Calculated properties

rhombohedral Al₂MnO₆Ti in R3, no. 146, ε_biax = -0.5% in the (0001) plane; HSE06 (remark: not the ground state); strain along the (0001) plane normal 0.334 %
Mo4Rh8Co3Ni in Cm, +2% biaxial strain in the (010) plane, other dimensions held; r2SCAN; total magnetic moment per atom 0.30 μ_B/atom
orthorhombic MnRu₃ in Pmmn, no. 59, ε_biax = -2.4% in the (001) plane; PBEsol; cell volume per atom 12.2 Å3/atom
GdNi4In in F-43m; HSE06 (remark: doubtful); DOS within ~0.2 eV of E_F 0.458 states/eV per atom; DOS spin polarization near E_F 9.51 %; maximum site-projected spin moment 7.123 μ_B
Zn3FeS4 in I-42m; PBEsol; frequency of the lowest Γ-point optical mode (negative values denote imaginary frequencies) 90.91 cm⁻¹
monoclinic As₂Ba₂O₇ in C2/m, no. 12; r2SCAN; formation energy from the elements -2.23 eV per atom
tetragonal Cs₂F₅NaNbO in I4mm, no. 107, -1% uniaxial strain parallel to [110]; SevenNet-0 (machine-learned potential); cell volume per atom 18.1 Å3/atom
CrCo3 in Pmmn; PBEsol (remark: doubtful); isotropic aggregate V_P 7.062 km s⁻¹; v_t (polycrystal) 4.020 km s⁻¹; Debye temperature (elastic) 613.7 K
cubic Ga₅O₁₂Y₃ in Ia3̄d, no. 230; r2SCANh; calculated smallest direct gap 5.220 eV; vs experiment: optical gap = 5.93 eV (8 K, host exciton peak)
MnCoB2 in Pmc21, at 6 GPa; PBEsol+SOC; DOS within ~0.4 eV of E_F 0.746 states/eV per atom; maximum site-projected spin moment 1.676 μ_B; maximum on-site orbital magnetic moment (absolute value) 0.025 μ_B
rhombohedral Co₄P₄SSe₃ in R3, no. 146, (112̄0) biaxial strain, ε_∥ = +3%, ε_⊥ = 0; HSE06; calculated VBM–CBM gap 1.52 eV
tetragonal CoIrTi₆ in I4/mmm, no. 139; PBEsol; cell volume per atom 15.0 Å3/atom
tetragonal MoO₁₂W₃ in I4mm, no. 107, 12 GPa; PBEsol; cell volume per atom 13.1 Å3/atom
cubic FeH₆Yb₂ in Fm3̄m, no. 225; optPBE-vdW (remark: doubtful); directional harmonic mean hole mass ⟨1/m_h*⟩⁻¹ 7.020 m0
tetragonal AsPbPd₅ in P4/mmm, no. 123, ε_biax = -2.4% in the (001) plane; HSE06 (remark: doubtful); DOS within ~0.2 eV of E_F 0.216 states/eV per atom
cubic AuFe₄Mo in F4̄3m, no. 216; PBEsol (remark: doubtful); total magnetic moment per atom 1.04 μ_B/atom
NbNi2Zn3 in P4/mmm; PBEsol; DOS within ~0.2 eV of E_F 0.464 states/eV per atom; arithmetic mean of the Voigt and Reuss shear moduli 60.65 GPa; Hill Young's modulus E_H 162.3 GPa; C11 230.5 GPa; C12 122.4 GPa; C13 155.5 GPa
PtIn2GeO6 in R3, +3.6% uniaxial strain along [0001]; MACE-MPA-0 (machine-learned potential); cell volume per atom 12.4 Å3/atom
Mg2In3GaO8 in R-3m; SevenNet-0 (machine-learned potential); cell volume per atom 12.7 Å3/atom
Co2Pt2Ni3 in Cm; HISS; total magnetic moment per atom 1.08 μ_B/atom
tetragonal AuBa₂Pd₄Sb₃ in P4̄m2, no. 115; r2SCAN; formation energy from the elements -0.81 eV per atom
trigonal SSeSn in P3̄m1, no. 164; r2SCAN+D3(BJ); crystallographic density D_x 5.171 g cm⁻³; avg. NN distance r_NN 2.634 Å; lattice parameter a 3.743 Å; lattice parameter c 24.32 Å; avg. NN distance at the Sn site (6 neighbors) 2.641 Å
TiSn2NbSe8 in P3m1, -2% biaxial strain in the (0001) plane; r2SCAN+D3(BJ); strain along the (0001) plane normal 1.202 %
orthorhombic CoGdGe₃ in Cmmm, no. 65; PET-OMat-S (machine-learned potential); bulk modulus B_0 88 GPa
trigonal Fe₂Ga₂O₅ in P3̄m1, no. 164, in the ferromagnetic phase; HSE06; calculated VBM–CBM gap 0.00 eV
cubic Nb₃Ru in Pm3̄n, no. 223, -1% uniaxial strain parallel to [111]; r2SCAN; cell volume per atom 16.9 Å3/atom
tetragonal P₂ScTa in P4/mmm, no. 123; PET-OMAD-S (machine-learned potential); bulk modulus B_0 141 GPa
monoclinic C₂H₆Mg in P2₁/c, no. 14; HSE06+D3; avg. NN distance at the Mg site (2 neighbors) 2.189 Å
rhombohedral AlBaCoZn in R3m, no. 160; PBEsol; DOS within ~0.2 eV of E_F 0.792 states/eV per atom; mean magnitude of the group velocity on the Fermi surface 3.202 10⁵ m/s
orthorhombic Ba₂Bi₂Pb in Cmc2₁, no. 36; r2SCAN; formation energy from the elements -0.88 eV per atom
tetragonal CrCu₃Ti₄ in P4/mmm, no. 123; MVS; DOS within ~0.2 eV of E_F 0.909 states/eV per atom; DOS spin polarization near E_F -11.10 %; maximum site-projected spin moment 1.562 μ_B
tetragonal Au₃V₂Zn in P4/mmm, no. 123, with the lattice vectors of V₂Pt₃Zn; SOGGA11; calculated VBM–CBM gap 0.00 eV